Calculated properties

Q: What does r²SCAN+D3(BJ) give for monoclinic TiMoSe4 (Cm, #8)?
A: The a-axis lattice constant is 12.77 angstrom, the unit cell dimension b is 3.364 angstrom and the lattice parameter c is 5.912 angstrom.

Q: What does r²SCAN+D3(BJ)-ATM give for Ge substituting for Nb in orthorhombic NbVO5 (Pnma, #62) (1/4 substitution)?
A: The computed largest energy gap near the Fermi level is 2.372 eV and the computed energy of the lowest unoccupied state relative to the highest occupied state is 0.000 eV.

Task: estimate the DFT (PBEsol) result for a neutral Sc vacancy in rhombohedral YScO3 (R-3, #148) (calculated in a cell of 40 atoms).
Answer: total magnetic moment per cell 3 Bohr magnetons and maximum site-projected spin moment 0.482 Bohr magnetons

Task: estimate the DFT (PBEsol) result for trigonal RbCdInCl6 (P312, #149).
Answer: minimum optical phonon frequency ω_min at the Γ point (imaginary modes negative) 46.09 cm⁻¹

Task: estimate the HSEsol result for CsAuH3 (I4/mmm).
Answer: computed direct band gap 3.785 eV

Task: estimate the r²SCAN+SOC result for the (100) surface of YZrGe (I4/mmm) (8.2 Å film).
Answer: E_vac − EF 3.35 eV

Task: estimate the r2SCAN meta-GGA result for rhombohedral Zr2Ti2CN3(11-20) surface (R3m, #160) (t_film = 7.8 Å) (remark: doubtful: it includes the strain energy of another functional's geometry).
Answer: surface energy per unit area 2.96 J/m²

Q: What does r²SCAN+SOC give for tetragonal MgHfSb (P4/nmm, #129)?
A: The DOS near EF (about ±0.2 eV) is 0.298 states/eV per atom.

Q: What does HISS give for a (001)-oriented slab of FeRh2Al8 (thickness ≈ 11 Å, indices referred to the ordered cell, Si substituted for the outermost Al)?
A: The DOS near EF (about ±0.2 eV) is 0.155 states/eV per atom, the spin polarization ratio near the Fermi energy is 40.34 % and the maximum site-projected spin moment is 2.738 Bohr magnetons.

Task: estimate the DFT (PBEsol) result for orthorhombic MgScZn3(001) surface (Cmcm, #63) (t_film = 8.7 Å).
Answer: surface energy per unit area 1.40 J/m²

Task: estimate the PET-OMat-S (machine-learned potential) result for monoclinic VMoSiGe3 (Cm, #8).
Answer: B0 151 GPa

Task: estimate the MVS result for a neutral B interstitial defect in tetragonal ScHf2Al9 (P4/mmm, #123) (calculated in a cell of 24 atoms).
Answer: DOS near EF (about ±0.4 eV) 0.318 states/eV per atom

Q: What does r2SCAN meta-GGA give for tetragonal NiAg2Cu4(100) surface (I4mm, #107) (t_film = 5.5 Å)?
A: The average nearest-neighbor distance ⟨dNN⟩ is 2.489 angstrom, the vertical distance between the film's topmost and bottommost nuclei is 4.370 angstrom and the smallest interatomic separation is 2.400 angstrom.

Task: estimate the r²SCAN+rVV10 result for an atomically thin sheet of tetragonal TlCuSe (P4/nmm, #129) (1L nanosheet).
Answer: computed band gap 0.92 eV
Experimentally, TlCuSe (P4/nmm) has a band gap of 0.56 eV (polycrystal, doped, Arrhenius fit of Hall carrier density).

Task: estimate the r2SCAN meta-GGA result for In substituting for Al (next to 1 N) in rhombohedral Ga2Al3N3P2 (R3m, #160) (1/12 substitution).
Answer: DOS near EF (about ±0.4 eV) 0.069 states/eV per atom

Q: What does r2SCAN meta-GGA give for orthorhombic CsRbIrClBr5 (Imm2, #44)?
A: The DOS near EF (about ±0.4 eV) is 0.563 states/eV per atom, the spin polarization ratio near the Fermi energy is -54.27 %, the maximum site-projected spin moment is 0.604 Bohr magnetons and the mixing energy relative to Cs2IrClBr5 and Rb2IrClBr5 in the I4mm structure is 2.395 meV atom⁻¹.

Task: estimate the r2SCAN meta-GGA result for Si substituting for Sn in stannite Cu2CdSnSe4 (I-42m) (20% Si).
Answer: a-axis lattice constant 5.825 angstrom, lattice parameter c 11.37 angstrom, avg. dopant–NN distance (4 neighbors) 2.323 angstrom and volume change per atom -1.816 %

Task: estimate the DFT-LDA result for B substituting for O (next to 1 Al and 2 W) in orthorhombic WAlO4 (Cmmm, #65) (12.5% B substitution).
Answer: DOS near EF (about ±0.4 eV) 0.293 states/eV per atom

Q: What does HSE06 hybrid DFT give for a neutral Sc vacancy (site 2 of 2) in YSc3Al2N6 (P2/m) (24-atom cell) (remark: doubtful: the moment doesn't fit the electron count, so bands are partly filled on this k-mesh)?
A: The computed largest energy gap near the Fermi level is 1.051 eV, the computed energy of the lowest unoccupied state relative to the highest occupied state is 0.000 eV, the total magnetic moment per cell is 2.25 Bohr magnetons and the maximum site-projected spin moment is 0.306 Bohr magnetons.

Task: estimate the HSE06 hybrid DFT result for monoclinic Ru4NiAl5 (C2/m, #12).
Answer: computed band gap 0.00 eV

Task: estimate the r²SCAN+D3(BJ)-ATM result for tetragonal AgSn5Sb4(100) surface (I4/mmm, #139) (t_film = 12.0 Å) (remark: doubtful).
Answer: E_vac − EF 4.54 eV

Q: What does vdW-DF give for orthorhombic La2Ni3(110) surface (Cmce, #64) (t_film = 8.8 Å)?
A: The DOS near EF (about ±0.2 eV) is 1.004 states/eV per atom.

Q: What does r²SCAN+rVV10 give for a neutral As-on-Ga antisite (next to 2 N) in Ga3B5N4As4 (Cm) (32-atom cell, from the pure elements) (remark: doubtful)?
A: The E_f is 1.82 eV.

Q: What does HSE06+D3(BJ) give for an atomically thin sheet of orthorhombic Sn2ZnO3 (Pmn21, #31) (2 ML)?
A: The computed direct band gap is 2.711 eV and the mh* (harmonic average over directions) is 1.485 m0.